First-principles data

## TlKGe2H6 (space group Pm)
HSE06 results
volumetric mass density: 3.672 g/cc
average nearest-neighbor distance ⟨dNN⟩: 1.842 Å
lattice parameter a: 4.950 Å
lattice parameter b: 5.425 Å
c-axis length: 7.037 Å
conventional unit cell angle β: 109.2 deg

## RhCuSn3 (space group I4mm)
r2SCAN results
volumetric mass density: 8.615 g/cc
average nearest-neighbor distance ⟨dNN⟩: 2.807 Å
lattice parameter a: 3.267 Å
c-axis length: 18.88 Å
average distance from the Sn site to its 10 nearest neighbors: 3.059 Å

## CdZnZr4C2 (space group P-6m2)
r2SCAN results
volumetric mass density: 6.630 g/cc
average nearest-neighbor distance ⟨dNN⟩: 2.499 Å
lattice parameter a: 3.324 Å
c-axis length: 14.84 Å
average distance from the Zn site to its 12 nearest neighbors: 3.166 Å

## HfSiCSn (space group Pmm2)
r2SCAN results
volumetric mass density: 7.438 g/cc
average nearest-neighbor distance ⟨dNN⟩: 2.287 Å
lattice parameter a: 3.161 Å
lattice parameter b: 3.305 Å
c-axis length: 14.42 Å
average distance from the Hf site to its 8 nearest neighbors: 3.025 Å

## rock-salt ZnS (space group Fm-3m), -1.6% biaxial strain in the (001) plane
r2SCAN results
volumetric mass density: 5.071 g/cc
average nearest-neighbor distance ⟨dNN⟩: 2.491 Å
shortest center-to-vertex distance in the Zn coordination polyhedron: 2.491 Å
largest Zn–ligand distance in the first coordination shell: 2.571 Å
strain perpendicular to the (001) plane: 1.531 %
lab value: unstrained ZnS (β, hexagonal 6mm, P63mc): density 4.1 g/cm³ (single crystal)

## GaAlOs4La4 (space group C2)
PBEsol results
volumetric mass density: 10.77 g/cc
average nearest-neighbor distance ⟨dNN⟩: 2.709 Å
lattice parameter a: 9.828 Å
lattice parameter b: 5.745 Å
c-axis length: 8.011 Å
conventional unit cell angle β: 105.5 deg

## PbLi2O3 (space group Cmc21)
PBEsol results
volumetric mass density: 5.967 g/cc
average nearest-neighbor distance ⟨dNN⟩: 1.971 Å
lattice parameter a: 10.25 Å
lattice parameter b: 5.632 Å
c-axis length: 5.189 Å
average distance from the Pb site to its 4 nearest neighbors: 2.094 Å

## MoS3 (space group Pnma)
rev-vdW-DF2 results
volumetric mass density: 3.341 g/cc
average nearest-neighbor distance ⟨dNN⟩: 2.198 Å
lattice parameter a: 14.37 Å
lattice parameter b: 4.441 Å
c-axis length: 5.987 Å
average distance from the S site to the atoms in its nearest-neighbour shell: 2.272 Å

## Y4PAsSb2 (space group P2/m)
r2SCAN results
volumetric mass density: 5.479 g/cc
average nearest-neighbor distance ⟨dNN⟩: 2.944 Å
lattice parameter a: 7.288 Å
lattice parameter b: 4.206 Å
c-axis length: 7.382 Å
conventional unit cell angle β: 109.2 deg

## Hg2CdMgSe4 (space group Amm2)
HSE06 results
volumetric mass density: 6.200 g/cc
average nearest-neighbor distance ⟨dNN⟩: 2.625 Å

## MoZr4N5 (space group R-3m)
r2SCAN results
volumetric mass density: 7.556 g/cc
average nearest-neighbor distance ⟨dNN⟩: 2.257 Å
lattice parameter a: 3.233 Å
c-axis length: 38.68 Å
average distance from the Mo site to its 6 nearest neighbors: 2.225 Å

## zinc-blende HgSe (space group F-43m)
PBEsol results
volumetric mass density: 8.000 g/cc
average nearest-neighbor distance ⟨dNN⟩: 2.661 Å
lattice parameter a: 6.146 Å
average distance from the Hg site to its 4 nearest neighbors: 2.661 Å
lab value: density 8.26 g/cm³ (298 K), a = 6.085 Å (zincblende, 293 K)

## PbNi2Y (space group P63/mmc)
r2SCAN results
volumetric mass density: 9.455 g/cc
average nearest-neighbor distance ⟨dNN⟩: 2.722 Å
lattice parameter a: 4.414 Å
c-axis length: 8.607 Å
average distance from the Pb site to its 6 nearest neighbors: 2.664 Å

## Co4FeSi (space group C2/m)
PBEsol results
volumetric mass density: 8.378 g/cc
average nearest-neighbor distance ⟨dNN⟩: 2.343 Å
lattice parameter a: 8.776 Å
lattice parameter b: 2.784 Å
c-axis length: 5.455 Å
conventional unit cell angle β: 108.1 deg

## ZnIr2Fe (space group P4/mmm)
PBEsol results
remark: not the ground state
volumetric mass density: 16.11 g/cc
average nearest-neighbor distance ⟨dNN⟩: 2.577 Å
lattice parameter a: 2.698 Å
c-axis length: 7.163 Å
average distance from the Fe site to its 12 nearest neighbors: 2.590 Å

## NiPd2 (space group I4/mmm), antiferromagnetic order between adjacent (110) planes
PBEsol results
volumetric mass density: 11.34 g/cc
average nearest-neighbor distance ⟨dNN⟩: 2.562 Å